Q: What does DD-r2SCANH with spin-orbit coupling give for LaTaF8 (P422, #89)?
A: The calculated VBM–CBM gap is 9.1 eV.

Task: estimate the HSE06 hybrid DFT result for lead(II) iodide (P2_1/m, #11).
Answer: calculated VBM–CBM gap 2.9 eV
Experiment gives PbI2 (P-3m1) a band gap of 2.55 eV.

Q: What does DFT (PBEsol) give for Sc3Be4Si2B2 (I4/mmm, #139)?
A: The calculated VBM–CBM gap is 0.0 eV.

Task: estimate the r2SCAN meta-GGA result for NiSi4 (R-3m, #166).
Answer: calculated VBM–CBM gap 0.0 eV

Q: What does DD-r2SCANH give for Ca3H4(CN2) (R-3m)?
A: The calculated VBM–CBM gap is 3.8 eV.

Task: estimate the HSE06 hybrid DFT result for Ba2ZnTeO6 (R-3m).
Answer: calculated VBM–CBM gap 4.0 eV
When Ba2ZnTeO6 (R-3m) is measured, the band gap is 3.52 eV (12-layer polytype, powder, UV-visible absorption).

Task: estimate the r2SCAN meta-GGA result for LuMnFe2Be2 (Cmmm, #65).
Answer: calculated VBM–CBM gap 0.0 eV

Q: What does r2SCAN meta-GGA give for LaCuZnAsP (P3m1)?
A: The calculated VBM–CBM gap is 0.3 eV.

Task: estimate the r2SCAN meta-GGA result for CsH3P2O6 (P-1, #2).
Answer: calculated VBM–CBM gap 6.4 eV

Task: estimate the DFT-LDA result for RbCd2 (Imma, #74).
Answer: calculated VBM–CBM gap 0.0 eV

Q: What does HSE06 hybrid DFT give for rock-salt potassium bromide?
A: The calculated VBM–CBM gap is 5.7 eV.
Experiment gives it a band gap of 7.6 eV.

Q: What does evGW0 give for rock-salt zinc oxide (Fm-3m, #225)?
A: The calculated VBM–CBM gap is 3.3 eV.
Experimentally, ZnO (phase not stated) has a band gap of 3.37 eV (direct, bulk, approximate).